With PBE+D3(BJ), we obtain for Sn₃ZnO₄ [Pmm2] ((001)-plane biaxial strain: +2%) a total energy per atom referenced to zero strain of 5.836 meV atom⁻¹ and an avg. in-plane stress (+ = tension) of 2.821 GPa.
Calculations on GaAlN2 [P3m1] with BLYP yield a volume of 11.5 Å³ per atom.
With HSE06@PBE, we obtain for In₂AlSb₃ [P3m1] a computed minimum direct band gap of 0.734 eV.
Calculations on ZnCdO₂ [P4/mmm] with DFT (PBE) (remark: doubtful) yield a N(E) within ~0.2 eV of EF of 0.043 states/eV per atom.
Calculations on hcp yttrium with DFT-LDA yield a N(E) within ~0.2 eV of EF of 1.901 states/eV per atom, a Fermi-surface average of vF of 2.602 10⁵ m/s, an isotropically averaged Drude plasma energy of 4.447 eV, an in-plane Drude plasma frequency of 3.788 eV, a Drude plasma energy ħω_p along the c axis of 5.534 eV and a bulk resistivity × MFP, directional mean of 8.939 10⁻¹⁶ Ω m².
With WC, we obtain for Li3AsO4 [Pmn21] a computed VBM–CBM gap of 4.12 eV.
Calculations on Se [Pm-3m] (+2.4% biaxial strain in the (001) plane) with MACE-MPA-0 (machine-learned potential) yield a total energy per atom referenced to zero strain of 8.276 meV atom⁻¹ and an avg. in-plane stress (+ = tension) of 2.436 GPa.
With DFT (PBE), we obtain for LiBaBi [P6̄2m] an average electron effective mass of 0.11 m₀.
With DFT (PBE), we obtain for AuTe2I [Pmma] (-1% biaxial strain in the (001) plane) (remark: doubtful) a N(E) within ~0.2 eV of EF of 0.151 states/eV per atom.
With PBE0@PBE, we obtain for wurtzite gallium phosphide (uniaxial strain ∥ [112̄0]: -1.2%) a computed VBM–CBM gap of 2.72 eV. Experimentally, GaP (P63mc) has a band gap of 2.19 eV (nanostructure, film, 10 K, photoluminescence excitation).
Calculations on thallium bismuth sulfide [P6₃/mmc] with DFT (PBEsol) yield a D_calc of 7.588 g/cc, an average nearest-neighbor distance ⟨dNN⟩ of 2.903 Å, a unit-cell edge length a of 4.063 Å, a c-axis length of 14.61 Å and a Bi-site bond length averaged over the 6 nearest neighbours of 2.826 Å.
Calculations on Hf₃SnS₈ [I4̄2m] with HSE06@PBE yield a computed minimum direct band gap of 2.235 eV.
With DFT (PBEsol), we obtain for W₂MoSi₆ [C222] (under 5 GPa pressure) a lowest q = 0 optical phonon frequency ν_opt (minus sign if imaginary) of 159.3 cm^-1.
With PET-OMat-S (machine-learned potential), we obtain for 4H-gold a lowest q = 0 optical phonon frequency ν_opt (minus sign if imaginary) of 20.34 cm^-1.
With MACE-MPA-0+D3(BJ) (machine-learned potential), we obtain for AlB₅N₆ [R32] (uniaxial strain ∥ [112̄0]: +0.8%) a volume of 9.4 Å³ per atom.
With DFT (PBE), we obtain for SnSiGe₂O₈ [P1̄] ((001)-plane biaxial strain: +0.5%) a volume of 10.0 Å³ per atom.